Simulation summary

Formula, Space group, System, Theory, Remark, Highest Γ-point phonon frequency [cm^-1], lab value
MoHfP₂, "P3̄m1, trigonal", -, MACE-MPA-0 (machine-learned potential), without LO-TO splitting, 381, -
Cd₃ZnTe₄, "P4̄3m, cubic", -, PBE, without LO-TO splitting, 152, -
Al₂AsN, "P4/mmm, tetragonal", -4.5% uniaxial strain along [100], r2SCAN, without LO-TO splitting, 473, -
InGaP₂, "P4̄m2, tetragonal", on the lattice of InGaAs2, PBE, without LO-TO splitting, 278, "unstrained InGaP2 (alloy, F-43m): highest zone-centre phonon = 372 cm⁻¹ (infrared transmission)"
CdCuW2O8, P2, -, PET-OMat-S (machine-learned potential), without LO-TO splitting, 830, -
B2NP, R3m, -1% biaxial strain in the (0001) plane, PBE, without LO-TO splitting, 978, -
W2NbCN2, Pm, -, PET-MAD-S 1.6 (machine-learned potential), without LO-TO splitting, 715, -
ScBN₂, "P4/mmm, tetragonal", -, MACE-MPA-0 (machine-learned potential), without LO-TO splitting, 595, -
cubic ZrO2, Fm-3m, at 4 GPa, rigid-ion Morse (force field), without LO-TO splitting, 728, "ZrO2 (monoclinic, P21/c) at ambient pressure: highest zone-centre phonon = 757 cm⁻¹ (highest Raman-active mode, Raman spectroscopy)"
Co₃PtSi₄, "R3, rhombohedral", -, PET-OMat-S (machine-learned potential), without LO-TO splitting, 394, -
InAgTi2O6, I-42m, -, MACE-MPA-0+D3(BJ) (machine-learned potential), without LO-TO splitting, 782, -
AgBF₄, "Cmcm, orthorhombic", on the lattice of NaBF4, PBEsol, without LO-TO splitting, 1055, -
Pb₃CdSSe₃, "R3m, rhombohedral", -, PET-OMAD-S (machine-learned potential), without LO-TO splitting, 197, -
AlB2-type TiB₂, -, +3.38% shear strain between [0001] and [1-100], r2SCAN, without LO-TO splitting, 895, -
YBi₂FeO₆, "R3, rhombohedral", -, PET-OMat-S (machine-learned potential), without LO-TO splitting, 601, -
BaAlSiH, "P3m1, trigonal", -, PET-OMAD-S+D3(BJ) (machine-learned potential), without LO-TO splitting, 1228, -
t-HfO₂, -, at 2 GPa, LDA, without LO-TO splitting, 683, "HfO2 (monoclinic, P21/c) at ambient pressure: highest zone-centre phonon = 774 cm⁻¹ (highest Raman-active mode, Raman spectroscopy)"
MoSSe, -, "sheet, +1% biaxial strain in its plane", Stillinger-Weber (force field), without LO-TO splitting, 490, -
CoNiAl2, P4/mmm, -1.2% biaxial strain in the (100) plane, PET-OMAD-S (machine-learned potential), without LO-TO splitting, 379, -
cubic Laves phase ScAl₂, -, +4.5% biaxial strain in the (001) plane, WC, without LO-TO splitting, 433, -
W₂MnSi, "Fm3̄m, cubic", -, MACE-MPA-0 (machine-learned potential), not the ground state; without LO-TO splitting, 277, -
HgZnS₂, "P3m1, trigonal", -, PBE, without LO-TO splitting, 307, -
S, P3121, -, LDA, without LO-TO splitting, 437, "S (orthorhombic (rhombic), Fddd): highest zone-centre phonon = 477 cm⁻¹ (100 K, Raman-active Ag internal mode, Raman scattering)"
BeZnO₂, "P3m1, trigonal", +1.5% biaxial strain in the (0001) plane, PBE, without LO-TO splitting, 817, -